- LaAg5F8 (I-4m2): r2SCANh theoretical least direct gap 2.46 eV, density 6.45 g/cm³, energy above competing phases 40 meV/atom
- barium metaniobate (BaNb$_{2}$O$_{6}$) (Pbam, #55): HSE06 theoretical least direct gap 4.63 eV, theoretical band gap with spin-orbit coupling 4.08 eV [observed: BaNb2O6 (C2221): band gap 3.84 eV (powder, diffuse reflectance)]
- RbClF (I4/mmm, #139): HSE06 theoretical least direct gap 4.66 eV
- Bi$_{4}$Te$_{5}$S (C2/m, #12): HSE06 theoretical least direct gap 0.71 eV
- alpha-silicon nitride: HSE06 theoretical least direct gap 6.21 eV [observed: optical gap 5.6 eV (powder, diffuse reflectance edge)]
- SrO$_{3}$ (Aea2, #41): HSE06 theoretical least direct gap 4.54 eV, density 3.90 g/cm³, energy above competing phases 74 meV/atom
- MgCl$_{6}$ (P$\bar{1}$, #2): HSE06 theoretical least direct gap 3.86 eV
- BaCuSF (P4/nmm): HSE06 theoretical least direct gap 2.76 eV [observed: band gap 3.2 eV (P4/nmm, 298 K, bulk, undoped)]